Sr5Sn2, thin film exposing the (001) face, approx. thickness 8 Å, Pb instead of the outermost Sn by HSEsol → theoretical smallest direct gap 0.229 eV
ordered PtS0.75Se1.25 (space group Cm), ultrathin sheet, 1L by HSE06+D3 → theoretical smallest direct gap 2.187 eV
ramsdellite TiO2 (space group Pnma), (100) surface, 18.8 Å film by HSE03 → theoretical smallest direct gap 4.061 eV [experimental value: bulk TiO2 (anatase, I41/amd): smallest direct gap 3.98 eV (experiment quoted from earlier work)]
(010) In2AlP3 surface (space group Cm), 6.1 Å thick by PBEsol+D3(BJ) → theoretical smallest direct gap 0.711 eV
Sr2V2O7, thin film exposing the (110) face, approximately 12 Å thick, indexed in the ordered unit cell, with S on the outermost O sites by SOGGA → theoretical smallest direct gap 2.420 eV
(100) Na2MgSnSe4 surface (space group I-4), 6.9 Å thick by HSE06 hybrid DFT → theoretical smallest direct gap 2.758 eV
(001) monoclinic CsSnCl3 surface, 15.3 Å thick by HSE06 hybrid DFT → theoretical smallest direct gap 3.547 eV [experimental value: CsSnCl3 (P21/c): optical gap 3.33 eV (at room temperature, by UV-visible absorption spectroscopy, on a powder)]
Al2O3 (space group P63/mmc) by HSE06 hybrid DFT → theoretical smallest direct gap 6.254 eV [experimental value: Al2O3 (α (sapphire), R-3c): band gap 8.8 eV]
Pb5S2SeTe2 (space group Imm2), (010) surface, 9.3 Å film by revTPSS → theoretical smallest direct gap 1.043 eV
ZnTiO3 (space group P-1), (110) surface, 11.7 Å film by r2SCAN meta-GGA → theoretical smallest direct gap 3.424 eV [experimental value: bulk ZnTiO3 (R-3): band gap 3.1 eV]
RbBS2 (space group R-3c) by HSE06 hybrid DFT → theoretical smallest direct gap 3.887 eV
(100) ScIn2AlN4 surface (space group I-4), 4.8 Å thick by HSE06 hybrid DFT → theoretical smallest direct gap 1.643 eV
Cu2SnS3 (space group Imm2) by HSE06 hybrid DFT (remark: doubtful) → theoretical smallest direct gap 0.483 eV
(100) Mg2Cd3S3Se2 surface (space group Imm2), 4.2 Å thick by SG4 → theoretical smallest direct gap 2.294 eV
(100) eta-UO3 surface, 7.8 Å thick by HISS → theoretical smallest direct gap 4.620 eV [experimental value: bulk UO3 (P21): band gap 2.17 eV (experimental value quoted from Idriss)]
(100) InGaPSb surface (space group Pmm2), 6.3 Å thick by sX-LDA (remark: doubtful: the gap is so narrow that the bands may be crossed or inverted) → theoretical smallest direct gap 0.434 eV
(11-20) SnHgS2 surface (space group P-3m1), 5.4 Å thick by r2SCAN meta-GGA → theoretical smallest direct gap 1.228 eV
TaPtAl (space group F-43m) by WC → theoretical smallest direct gap 0.530 eV
(100) BiPO4 surface (space group Cmcm), 10.5 Å thick by HSEsol → theoretical smallest direct gap 4.837 eV
GaSBr (space group Pmn2_1), ultrathin sheet, 1L by HISS+SOC → theoretical smallest direct gap 4.239 eV
BiSF (space group Pnma), ultrathin sheet, 3L by DFT-LDA → theoretical smallest direct gap 1.725 eV
Cs2BaCd2Te4 (space group C2/m), (010) surface, 4.7 Å film by HSE12 → theoretical smallest direct gap 2.945 eV
(010) SnSi6C surface (space group Cm), 5.5 Å thick by TM → theoretical smallest direct gap 0.254 eV
MnAlB (space group C2/m) by HSEsol → theoretical smallest direct gap 1.282 eV
(11-20) MgLa2HfO6 surface (space group R-3), 5.7 Å thick by vdW-DF-C09 → theoretical smallest direct gap 3.913 eV
(110) LiBi3O4At2 surface (space group Amm2), 7.9 Å thick by HISS → theoretical smallest direct gap 2.017 eV
(010) MgHg2Te3 surface (space group Imm2), 13.8 Å thick by DFT (PBEsol) → theoretical smallest direct gap 0.863 eV
AlVO4 (space group Cmcm) by HSE03 → theoretical smallest direct gap 4.543 eV
(110) SnPtO4 surface (space group I4_1md), 6.9 Å thick by HISS+SOC → theoretical smallest direct gap 2.595 eV
MgSnGe2O6 (space group R3), sheet, 1 layer by HSE06 hybrid DFT → theoretical smallest direct gap 5.040 eV
ordered Cd0.8Zn0.2S, thin film exposing the (010) face, approximately 10 Å thick, {110} in cubic notation, with tellurium replacing the outermost sulfur by TASK → theoretical smallest direct gap 2.058 eV
(010) Ga4AlP4Sb surface (space group Cm), 7.9 Å thick by HISS+SOC → theoretical smallest direct gap 2.249 eV